First-principles data

With HSE06@PBE, we obtain for Al2SeS (space group Pmn21) (+1.6% uniaxial strain along [100], other dimensions held) a calculated energy band gap of 2.4 eV. As measured, unstrained CdS (F-43m) has a volume of 24.81 Å³/atom (diffraction). With Stillinger-Weber (force field), we obtain for CdS (space group P63mc, hexagonal) (-0.75% strain applied along the [0001] axis) a mean atomic volume of 25 Å³/atom. With GGA-PBE, we obtain for ZrSiO4 (space group Cmmm, orthorhombic) (in the unit cell of TiSiO4) a lowest zone-center optical phonon frequency (negative if imaginary) of -91.63 1/cm. Calculations on C14 TiZn2 (space group P63/mmc) (+3% biaxial strain in the (0001) plane) with GGA-PBEsol (remark: doubtful) yield a shortest Ti–neighbor distance in the first coordination shell of 2.846 Å. Calculations on SnGe (space group Imm2) (+2.4% uniaxial strain along [010]) with r²SCAN yield a mean atomic volume of 29 Å³/atom. With GGA-PBE, we obtain for a freestanding sheet of BiSb3Se2Te4 an E_vac − E_VBM of 5.1 eV. With LDA, we obtain for GeSnBr2I2 (space group R3m, rhombohedral) a mean atomic volume of 32 Å³/atom. Calculations on ordered ZnSe0.5Te0.5 (space group P3m1, trigonal) with GGA-PBE (remark: without LO-TO splitting) yield a maximum zone-center phonon frequency (no LO-TO splitting) of 199 1/cm. Calculations on LuRh2 Laves phase with r²SCAN yield a DOS near E_F (about ±0.2 eV) of 0.547 states/eV per atom. Calculations on CdHg2Se3 (space group P3m1) with MACE-MPA-0+D3(BJ) (machine-learned potential) yield a mean atomic volume of 29 Å³/atom. As measured, unstrained CdSe (hexagonal, P63mc) has a band gap of 1.74 eV. Calculations on wurtzite CdSe (space group P63mc) (+1.5% uniaxial strain along [0001]) with HSE06@PBE yield a calculated direct gap E_g,dir of 1.395 eV. Calculations on AlTaO4 (space group P-4m2, tetragonal) with GGA-PBEsol (remark: without LO-TO splitting) yield a maximum zone-center phonon frequency (no LO-TO splitting) of 771 1/cm. With PET-OMAD-S (machine-learned potential), we obtain for TiWC (space group P3m1) a Hill-averaged shear modulus G_H of 102.8 GPa, a VRH Young's modulus of 268.5 GPa, a stiffness matrix element C11 of 427.5 GPa, a stiffness matrix element C12 of 132.1 GPa, a stiffness matrix element C13 of 135.3 GPa and a stiffness matrix element C33 of 412.9 GPa. Calculations on ScAlN2 (space group I41/amd) (at 9 GPa) with GGA-PBE yield a mean atomic volume of 10 Å³/atom. Calculations on TiCrC2 (space group R-3m) (+1.6% biaxial strain in the (11-20) plane) with GGA-PBEsol yield a lattice parameter along the a axis of 2.958 Å, a c-axis length of 14.65 Å, a crystallographic density D_x of 5.631 g/cm3, an average nearest-neighbor distance ⟨d_NN⟩ of 2.063 Å, a shortest C–neighbor distance in the first coordination shell of 2.043 Å and a longest C bond length in the first coordination shell of 2.144 Å. With GGA-PBE, we obtain for SnGe2Si7 (space group R3m) (+1.5% biaxial strain in the (0001) plane) a lattice strain perpendicular to the (0001) planes of -0.558 %. With MACE-MPA-0 (machine-learned potential), we obtain for ordered In0.5Al0.5P (space group P-4m2, tetragonal) (-2% strain applied along the [001] axis) (remark: without LO-TO splitting) a maximum zone-center phonon frequency (no LO-TO splitting) of 396 1/cm. Calculations on Na4Cd2CS2 (space group P4/mmm) with PET-MAD-S 1.6 (machine-learned potential) yield a mean atomic volume of 20 Å³/atom. Calculations on LaY2LuO6 (space group Cm, monoclinic) (-0.75% (100) biaxial strain) with GGA-PBE yield an electron band mass of 1.22 m0. Calculations on Ga5AlN6 (space group P3m1, trigonal) (+1.2% (0001) biaxial strain) with GGA-PBE yield a strain energy of 4.100 meV atom⁻¹ and a half-trace of the in-plane stress tensor (compression negative) of 4.558 GPa. Calculations on BiF3 (space group P63/mmc, hexagonal) with B3LYP yield a calculated energy band gap of 7.2 eV. Calculations on BaSrTi2O6 (space group P4mm, tetragonal) (-1.6% (001) biaxial strain) with PET-MAD-S 1.6+D3(BJ) (machine-learned potential) yield a mean atomic volume of 12 Å³/atom. Experimentally, unstrained Al2O3 (corundum, R-3c) has a highest zone-centre phonon of 751 cm⁻¹ (ceramic, Raman backscattering). With MACE-MPA-0 (machine-learned potential), we obtain for θ-Al2O3 (space group C2/m) (+2.25% shear strain between [001] and [010]) (remark: without LO-TO splitting) a maximum zone-center phonon frequency (no LO-TO splitting) of 796 1/cm. With r²SCAN, we obtain for HfOsSi (space group P-62m, hexagonal) (+1.2% strain applied along the [11-20] axis) (remark: doubtful: the average over energy may be far from the value at the Fermi level itself, and can even change the other way) a DOS near E_F (about ±0.2 eV) of 0.409 states/eV per atom. With GGA-PBEsol, we obtain for Cd4HfSnO8 (space group P2/m, monoclinic) an electron band mass of 0.16 m0. In the lab, InTe (P63/mmc) shows a band gap of 2.1 eV (film, 1 layer, scanning tunnelling spectroscopy). Calculations on InTe (space group P63/mmc) (-0.75% uniaxial strain along [11-20]) with PBE0 yield a calculated direct gap E_g,dir of 1.578 eV. With PET-MAD-S 1.6 (machine-learned potential), we obtain for Zn2InN (space group Cmcm, orthorhombic) (remark: without LO-TO splitting) a maximum zone-center phonon frequency (no LO-TO splitting) of 666 1/cm. Calculations on HfTiCu2Ge2 (space group Cmmm) with revPBE (remark: doubtful: it includes the strain energy of another functional's geometry) yield a ΔE vs. I4mm order of 0.583 meV atom⁻¹. With optB86b-vdW, we obtain for a freestanding sheet of ordered In0.5Ga0.5Se (biaxially strained in plane by -0.75%) (remark: doubtful) an E_vac − E_VBM of 5.9 eV. Calculations on ordered Sn0.75Si0.25O2 (space group R-3, rhombohedral) (+0.5% (0001) biaxial strain) with optB88-vdW yield an orientationally averaged effective hole mass (harmonic average) of 2.531 m0, a strain energy of 0.804 meV atom⁻¹ and a half-trace of the in-plane stress tensor (compression negative) of 2.343 GPa. With SCAN, we obtain for Nb3Ta3PtAl (space group R3, rhombohedral) (in the unit cell of Nb3Mo3PtAl) a DOS near E_F (about ±0.2 eV) of 1.165 states/eV per atom. With HSE06@PBE, we obtain for AlBN2 (space group Cm) a calculated energy band gap of 3.7 eV.